K2HfHF5 (Amm2) / rSCAN / CBM effective mass: 1.51 mₑ
monoclinic Ga$_2$Al$_2$NP$_3$ (Cm), (0 1 0) surface, d$_{slab}$ = 5.5 Å / PET-OMAD-S+D3(BJ) (machine-learned potential) / E$_{surf}$: 1.27 J/m2
full-Heusler MnCu$_2$In, (1 1 0) surface, d$_{slab}$ = 8.6 Å / DFT (r2SCAN) / magnetization M: 1.06 μB per atom
Ba2AuP (I4/mmm) / DFT (r2SCAN) / c$_{44}$: 18.63 GPa / ν (Hill average): 0.262 / polycrystalline longitudinal sound velocity: 3.264 km s⁻¹ / polycrystalline shear wave velocity: 1.854 km s⁻¹ / Debye temperature from elastic constants: 196.3 K
Ta2NbO6 (P42/mnm), Fe substituting for Nb, 1 in 4 / MS-B86bl / electron spin polarization in an energy window around E$_F$: -25.05 % / net spin magnetisation per cell: 2.392 μB / maximum local spin moment: 3.415 μB
U$_2$O$_4$BrCl, 2D form / TASK / maximum local spin moment: 1.151 μB
monoclinic barium iridate (C2/c) / DFT (PBEsol) / a: 5.679 Å / cell length b: 9.856 Å / lattice parameter c: 14.35 Å / conventional unit-cell parameter β: 92.19 °; vs measured: a = 5.746, b = 9.929, c = 14.343 Å (6-layer polytype, polycrystal, powder X-ray diffraction, on the paper's own axes)
rhombohedral Ti$_2$WMoC$_4$ (R3m) / PET-OMat-S (machine-learned potential) / E$_{form}$: -0.42 eV atom⁻¹
hexagonal Y$_2$CN$_2$O$_2$ (P6$_3$/mmc) / hybrid DFT (HSE06) / calculated maximum gap around the Fermi energy: 5.188 eV / calculated gap between the highest occupied and lowest unoccupied levels: 5.188 eV
monoclinic Ba$_4$CrCuF$_{12}$ (C2/m) / PBEsol+U (remark: doubtful: it includes the strain energy of another functional's geometry) / ΔE$_{mix}$ vs. Cmce Ba$_2$CuF$_6$ and Cmce Ba$_2$CrF$_6$: -4.597 meV/atom
Sc3Ti3FeBi2 (P-62m) / WC (remark: doubtful) / volume per atom: 20.1 Å³ per atom
monoclinic ZrSnS$_4$ (C2/c), 2D form, 2L / HSE06+D3 / calculated direct band gap: 2.037 eV / hole effective mass (harmonic mean over directions): 0.675 mₑ
cubic ScAgZnAl (F$\bar{4}$3m) / DFT (r2SCAN) / electronic DOS in a window of about ±0.2 eV centered on the Fermi energy: 0.282 states/eV per atom / average Fermi velocity: 8.504 10⁵ m/s
Cd3Hg2Se2S3 (Imm2) / PET-MAD-S 1.6 (machine-learned potential) / volume per atom: 27.0 Å³ per atom
SnPbSi6C4Ge4 (Amm2) / DFT (PBEsol) / volume per atom: 16.6 Å³ per atom
rhombohedral tin disulfide (R$\bar{3}$m), Cr$_{\mathrm{Sn}}$ defect (site 1 of 2), 1 out of 12 / hybrid DFT (HSE06) (remark: doubtful: it includes the strain energy of another functional's geometry) / substitution energy E$_{sub}$: 0.05 eV
tetragonal Pb$_2$CdS$_2$Se (I4/mmm) / DFT-LDA / bulk modulus K: 66 GPa
monoclinic tritin tetroxide (P2$_1$/c), Ta$_{\mathrm{Sn}}$ defect (3-fold site), 1 out of 12 / DFT (r2SCAN) / net spin magnetisation per cell: 1 μB
monoclinic KSnFBr$_2$ (P2$_1$/m), 2D form, thickness 1 layer / r2SCAN+D3(BJ) / electron affinity χ: 2.51 eV
monoclinic BaO$_4$ (C2/c) / DFT (PBEsol) / bulk modulus K: 55 GPa
monoclinic Mg$_6$Pt$_5$Ag (P2/m), (0 0 1) surface, d$_{slab}$ = 20.5 Å / DFT (PBEsol) / E$_{surf}$: 1.36 J/m2
cubic Rh$_7$In (Fm$\bar{3}$m) / LDA (VWN) / electronic DOS in a window of about ±0.4 eV centered on the Fermi energy: 1.115 states/eV per atom
In8GaBi2 (Immm), (010) surface, 8.0 Å film / DFT (PBEsol) (remark: doubtful) / electronic DOS in a window of about ±0.2 eV centered on the Fermi energy: 0.419 states/eV per atom
AgZn5 (P-62m), neutral Zn-on-Ag antisite, 36-atom cell, Zn-rich / DFT-LDA (remark: doubtful: it includes the strain energy of another functional's geometry) / defect formation enthalpy ΔH$_f$: 0.31 eV
tetragonal Mg$_5$Pt$_3$ (I4/mcm), (1 0 1) surface, d$_{slab}$ = 4.7 Å / r2SCAN+SOC / E$_{vac}$ − E$_F$: 3.72 eV
monoclinic Ni$_3$Cu (C2/m), (0 1 0) surface, d$_{slab}$ = 3.7 Å / DFT (PBEsol) / magnetization M: 0.51 μB per atom
rhombohedral Fe$_2$Co$_2$Ge (R$\bar{3}$m), (0001) surface, d$_{slab}$ = 12.4 Å / hybrid DFT (HSE06) / electronic DOS in a window of about ±0.2 eV centered on the Fermi energy: 0.361 states/eV per atom / electron spin polarization in an energy window around E$_F$: -43.43 % / maximum local spin moment: 3.314 μB
Na3LiI4 (Cmmm), Zn substituting for Na (site 2 of 2), 1 in 12 / DFT-LDA / calculated maximum gap around the Fermi energy: 1.977 eV / calculated gap between the highest occupied and lowest unoccupied levels: 0.000 eV
orthorhombic Ti$_2$V$_2$GaS$_8$ (Imm2), (1 1 0) surface, d$_{slab}$ = 4.8 Å / DFT (r2SCAN) / valence band maximum below the vacuum level: 5.43 eV
cubic CoAl$_{12}$ (Im$\bar{3}$), (0 0 1) surface, d$_{slab}$ = 11.1 Å / DFT-LDA (remark: doubtful: it includes the strain energy of another functional's geometry) / E$_{surf}$: 1.15 J/m2
monoclinic Pb$_4$SnS$_5$ (C2/m), (0 1 0) surface, d$_{slab}$ = 8.3 Å / hybrid DFT (HSE06) / valence band maximum below the vacuum level: 4.81 eV
antiperovskite Cr$_3$NAs / DFT-LDA / magnetization M: 0.00 μB per atom